First-principles data

compound & symmetry & case & lab value & method & remark & result \\
\hline
pseudomorphic Mo/Ir(110) & - & - & - & r2SCAN+rVV10 & - & epitaxial strain relative to fcc (110) at the same volume per atom (positive = tensile) -3.2 % \\
amorphous InGaZnO4 (cooled at 3 K/ps) & - & O atom (bonded to 1 In, 1 Ga and 1 Zn; 3.58 Å from the defect) at an O vacancy (charge 0; the missing O was bonded to 1 In, 1 Ga and 1 Zn; nearest metals In at 1.7 Å, Zn at 2.0 Å, Ga at 2.1 Å, Zn at 2.8 Å and Ga at 3.1 Å) & - & r²SCAN & such values missed their lab check; a learned potential made the glass; it may ionize in a larger cell & ¹⁷O quadrupole coupling constant (C_Q) 4.96 MHz; EFG tensor asymmetry 0.13 \\
chlorine–silver neutral-atom pair in isolation & - & in the lowest electronic state located & - & scalar-relativistic r2SCAN & - & highest occupied molecular orbital (HOMO) energy at r = 2 Å -6.62 eV \\
L12 Pt3In & Pm-3m & - & a = 3.988 Å (diffraction) & GGA-PBEsol & - & a-axis lattice constant 3.993 angstrom \\
beta-Si$_{3}$N$_{4}$ & - & niobium at the silicon position, overall spin moment 2 μB when the defect charge is -1, 1 μB when it is -2 & - & HSE & such values missed their lab check & emission bandwidth at 0 K for hole capture by a center of charge -2 0.64 eV \\
BHCl* dissociation to BCl* + H* at the (110) surface of molybdenum & - & - & - & optB88-vdW//rev-vdW-DF2 & the same calculation in rev-vdW-DF2 missed its lab check & forward activation barrier from the adsorbed reactant 0.25 eV \\
the reaction Ir(EtCp)(cod)* → Ir(cod)* + (EtCp)* on Ir(111) & - & cod: 1,5-cyclooctadiene & - & optB88-vdW//rev-vdW-DF2 & the same calculation in rev-vdW-DF2 missed its lab check; the saddle is mainly another motion than the bond's breaking & forward activation barrier from the adsorbed reactant 0.90 eV; transition-state energy referenced to the vapour-phase reactant -0.56 eV \\
oxidative attack of H$_{2}$O$_{2}$ on the Ge–Si bond of the GeH(GeH$_{3}$)$_{2}$–SiH$_{3}$ cluster model of SiGe in water & - & 3 additional explicit water molecules, 1 M etchant, stepwise oxidation & - & B3LYP-D4/C-PCM & this method missed its lab check; ωB97M-V's barriers for Ge and SiGe are far above those from measured etch rates & free energy rise between the two structures that determine the ωB97M-V barrier (25 °C) 127.8 kJ/mol \\